compound	symmetry	system	method	remark	computed minimum direct energy gap [eV]	experiment
ordered Cd0.5Zn0.5WO4	P2	(010) plane strained biaxially by +3%	HSE06@PBE	-	4.748	-
Cl1 O1 Sc1	P4/nmm	-	hybrid DFT (HSE06)	-	5.978	-
Cl4 Cs1 La1	R-3m	-	DFT-PBEsol	-	4.288	-
Cd1 Te1	-	-	hybrid DFT (HSE06)	-	1.168	band gap 1.5 eV (sphalerite, at Γ)
rock-salt RbCl	Fm-3m	at 1.5 GPa	GW (G0W0 from PBE)	-	8.027	RbCl (Fm-3m) at ambient pressure: band gap 8.29 eV
I2 Mg1	-	atomically thin sheet	vdW-DF-C09	-	3.934	-
Al8P2As3Sb3	P3m1	-	DFT (r2SCAN)	-	0.570	-
ordered Cs3Cd0.5Zn0.5Br5	I-42m	-	HSE06@PBE	-	4.431	-
BaSrZr2O6	Amm2	-0.5% biaxial strain in the (001) plane	DFT-PBEsol	-	3.448	-
ordered Ge0.25Si0.75O2	C2/m	-	WC	-	3.636	-
As1 B4 N3	Amm2	with the lattice vectors of B4N3P	DFT (r2SCAN)	doubtful: the gap is so narrow that the bands may be crossed or inverted	0.217	-
Ba1 O6 Pb1 Ti2	P4mm	with the lattice vectors of SrPbTi2O6	hybrid DFT (HSE06)	-	3.098	-
zinc-blende BeSe	-	-	GW (G0W0 from LDA)	-	5.580	smallest direct gap 5.5 eV (zincblende, direct gap at zone centre)
ordered Ge0.625Si0.375	P3m1	-	DFT-PBEsol	-	0.285	-
O5 S1 Ti1	Pnma	under 6 GPa	PBEsol0	-	4.506	-
Mg1 O3 Zn2	P3m1	-	HSE06@PBE	-	3.055	Mg1 O3 Zn2 (alloy, P63mc): band gap 3.99 eV (film, optical transmission)